Simulation summary

Q: What does a Pourbaix diagram (r2SCAN, with tabulated energies of ions and oxides) give for cinnabar HgTe (P3121)?
A: The maximum percentage of non-O, non-H atoms lost to dissolution or gas evolution at pH 7 from −0.7 to 0.7 V is 50 %, the PBR based on oxygen-containing solid products at the largest decomposition driving force (pH 7, −0.7 to 0.7 V) is 0.0 and the maximum aqueous decomposition free energy ΔG$_{pbx}$ between −0.7 and 0.7 V at pH 7 is 0.41 eV per atom.

Q: What does r2SCAN+U give for Ca$_{2}$FeO$_{4}$ (P2$_{1}$/c)?
A: The crystallographic density D$_{x}$ is 3.97 g/cm^3 and the E$_{hull}$ (compound itself excluded from the hull) is -2 meV/atom.

Task: estimate the r2SCAN+rVV10 result for silver hexathiohypodiphosphate (P312).
Answer: calculated E$_{g}$^dir 1.63 eV

Q: What does r²SCAN give for Na4MgGe2Se6 (C2)?
A: The volume per atom is 24.2 Å³ per atom.

Q: What does r²SCAN give for Al(CO3)F (P-62c)?
A: The enthalpy of formation is -2.44 eV per atom.

Q: What does r²SCAN give for KCrF3 (I4/mcm)?
A: The volume per atom is 14.6 Å³ per atom.
When it is measured, the volume is 14.69 Å³/atom (diffraction).

Task: estimate the GGA-PBE result for Gd$_{2}$HfO$_{4}$Te (P4/mmm).
Answer: largest atomic magnetic moment 6.76 Bohr magnetons, spontaneous magnetization 0.00 T and energetic preference for ferromagnetism over the lowest-lying alternative ordering -6 meV per magnetic atom

Task: estimate the r2SCANh result for Li2SiS3 (Cmc21).
Answer: calculated band-gap energy 4.12 eV

Task: estimate the r²SCAN result for Os5Cu3 (P-6m2).
Answer: crystallographic density D$_{x}$ 17.71 g/cm^3, E$_{hull}$ (compound itself excluded from the hull) 122 meV/atom, cohesive energy (E$_{coh}$) 6.41 eV per atom and N(E$_{F}$) 0.60 per eV per atom

Task: estimate the r2SCAN+rVV10 result for CsGeIO6 (P312).
Answer: magnetic moment per atom 0.00 Bohr magnetons per atom

Task: estimate the r2SCANh result for NaAlS$_{2}$ (I$\bar{4}$2d).
Answer: calculated E$_{g}$^dir 4.97 eV and crystallographic density D$_{x}$ 2.11 g/cm^3

Task: estimate the r²SCAN result for TaNb$_{2}$Os$_{4}$Ir (P2/m).
Answer: crystallographic density D$_{x}$ 17.62 g/cm^3, cohesive energy (E$_{coh}$) 7.85 eV per atom and N(E$_{F}$) 0.413 per eV per atom

Task: estimate the r²SCAN result for NaCu$_{3}$S$_{3}$ (P3m1) (no spin).
Answer: volume per atom 17.6 Å³ per atom

Task: estimate the r2SCAN+rVV10 result for Cs$_{2}$PtHg (Fm$\bar{3}$m).
Answer: crystallographic density D$_{x}$ 7.78 g/cm^3 and cohesive energy (E$_{coh}$) 2.15 eV per atom

Q: What does r²SCAN give for NaTl$_{2}$AlF$_{6}$ (Fm$\bar{3}$m)?
A: The volume per atom is 14.3 Å³ per atom.

Q: What does diffusion Monte Carlo on cohesion (with LDA's fixed nodes, against r2SCAN) give for B-type yttrium oxide?
A: The cohesive energy correction ΔE$_{coh}$ from diffusion quantum Monte Carlo is 0.00 eV per atom.

Q: What does r2SCAN+U give for cobalt tetrafluoride (C2/c)?
A: The crystallographic density D$_{x}$ is 3.75 g/cm^3 and the E$_{hull}$ (compound itself excluded from the hull) is 35 meV/atom.

Q: What does r2SCAN+U give for rutile molybdenum dioxide?
A: The crystallographic density D$_{x}$ is 6.13 g/cm^3 and the N(E$_{F}$) is 0.096 per eV per atom.
Experimentally, MoO2 (P21/c) has a density of 6470 kg/m³ (298 K).

Q: What does r2SCAN+U give for K$_{2}$NiMnCl$_{6}$ (P4/mmm)?
A: The volume per atom is 23.9 Å³ per atom.

Q: What does r²SCAN give for Na$_{3}$TlF$_{6}$ (C2/m)?
A: The enthalpy of formation is -2.56 eV per atom.

Q: What does GGA-PBE give for AlNbO4 (P6422)?
A: The magnetic moment per atom is 0.00 Bohr magnetons per atom.

Task: estimate the r²SCAN result for NaZnAs (P6$_{3}$/mmc).
Answer: crystallographic density D$_{x}$ 4.17 g/cm^3, E$_{hull}$ (compound itself excluded from the hull) -94 meV/atom and cohesive energy (E$_{coh}$) 2.35 eV per atom

Q: What does r2SCAN+U give for MnMo$_{2}$O$_{8}$ (P$\bar{1}$)?
A: The magnetic moment per atom is 0.00 Bohr magnetons per atom.

Q: What does r2SCAN+rVV10 give for AgTaCl$_{7}$ (C2/m)?
A: The volume per atom is 27.1 Å³ per atom.